Computed values

CaY2Se4 (Fd-3m) by GGA-PBE => V/N 31.0 Å^3/atom
ThNi2Si (Pmma, No. 51) by r²SCAN => V/N 16.7 Å^3/atom
Mg2Sn5 (I-4m2) by r²SCAN => V/N 31.9 Å^3/atom
Ti2NiP2 (P21/m, No. 11) by GGA-PBEsol => V/N 13.6 Å^3/atom
TlBO2 (P21, No. 4) by r2SCAN+rVV10 => V/N 16.2 Å^3/atom [experiment: TlBO2 (P41): volume 15.91 Å³/atom (diffraction)]
Ta5IrB2 (I4/mcm) by GGA-PBE => V/N 14.7 Å^3/atom
TiV2O4 (Cmmm, No. 65) by r²SCAN => V/N 10.7 Å^3/atom
Li5Co2H13 (R-3, No. 148) by GGA-PBE => V/N 7.2 Å^3/atom
cubic Li3Bi by r2SCAN+rVV10 => V/N 18.6 Å^3/atom
LiLaAl3 (I-4m2) by GGA-PBE => V/N 21.5 Å^3/atom
Sr2Ca2Mn3O9 (Imm2, No. 44) by r2SCAN+U => V/N 12.4 Å^3/atom
Li2CaAu4 (I4/mmm) by r²SCAN => V/N 18.6 Å^3/atom
MnSc2O4 (Fd-3m, No. 227) by r2SCAN+U => V/N 12.3 Å^3/atom
SiTe4 (P-4, No. 81) by r²SCAN => V/N 36.8 Å^3/atom
CsLiMoP2 (I-4m2, No. 119) by r²SCAN => V/N 24.3 Å^3/atom
SrCrSi4O10 (P4/ncc) by r2SCAN+U => V/N 13.6 Å^3/atom [experiment: volume 13.50 Å³/atom (diffraction)]